Calculated properties

V2MoO8 (Cmm2), +2% uniaxial strain along [001]; HSE06 (remark: doubtful: it relaxed to a cell whose proportions differ from the given one's by over 8%); volume: 14 Å³ per atom [expt.: unstrained V2MoO8 (Cmm2): volume 13.18 Å³/atom (diffraction)]
LaYO2Te (I4mm); TM; volume: 20 Å³ per atom
VZr2Se5S (Cm); r²SCAN+D3(BJ); volume: 23 Å³ per atom
SbBP2 (P3m1); r2SCAN; volume: 20 Å³ per atom
TiS3 (Cmcm); GFN1-xTB (tight binding) (remark: doubtful: it relaxed to a cell whose proportions differ from the given one's by over 8%); volume: 16 Å³ per atom [expt.: TiS3 (P21/m): volume 18.12 Å³/atom (293 K, diffraction)]
CsLi2Cl3 (Immm); r2SCAN; volume: 24 Å³ per atom
Ga2GeTe (I-42d), at 4 GPa; MS2; volume: 25 Å³ per atom
Ga3N2Sb (Cm); r2SCAN; volume: 16 Å³ per atom
ZrNbMo (I4mm); MACE-MPA-0 (machine-learned potential); volume: 19 Å³ per atom
C54 TiGe2 (Fddd), -1.5% uniaxial strain along [001]; SCAN; volume: 16 Å³ per atom [expt.: unstrained TiGe2 (Fddd): volume 15.97 Å³/atom (diffraction)]
Y2In2Se5S (Cm), -3% uniaxial strain along [001]; r²SCAN+D3(BJ); volume: 28 Å³ per atom
Sb4AlNAs4 (I-4), +1% uniaxial strain along [110]; r2SCAN; volume: 25 Å³ per atom